KHgAs [P63/mmc] by MS2 → calculated band gap 0.00 eV [experiment: band gap 0.14 eV (single crystal, thermal activation fit of resistivity)]
AgI₂In [I4/mcm, #140], +2% biaxial strain in the (110) plane, other dimensions held by LDA (VWN) → calculated band gap 0.90 eV
Ga₃InO₆ [R3̄, #148], R-3 order with 50% unlike pairs by HSE06@PBE → calculated band gap 3.68 eV [experiment: (In0.25Ga0.75)2O3 (alloy): band gap 4.55 eV (film)]
Cl₄Cs₆O [R3̄c, #167], +1% uniaxial strain along [0001] by DFT-LDA → calculated band gap 2.10 eV
PtTe₂ (platinum ditelluride), atomically thin sheet by DFT (PBEsol) → calculated band gap 0.71 eV
Ga4N2PAs [Imm2] by DFT-LDA → calculated band gap 0.00 eV
AlAs₂CuLi₂ [R3m, #160], at 10 GPa by DFT (PBEsol) → calculated band gap 0.00 eV
Pt₂Sb₃ [P6₃/mmc, #194] by DFT (r2SCAN) → calculated band gap 0.00 eV
CoNi₂Pd [C2/m, #12], -1% uniaxial strain along [100] by DFT (PBE) → calculated band gap 0.00 eV
YGaAl2N4 [Cm] by hybrid DFT (HSE06) → calculated band gap 3.39 eV
Al₃InO₆ [R3, #146], -1.5% biaxial strain in the (10-10) plane by PBE0@PBE → calculated band gap 6.00 eV
Hf₃O₈Zr [Pmm2, #25], +1.6% biaxial strain in the (001) plane by DFT (PBE) → calculated band gap 4.11 eV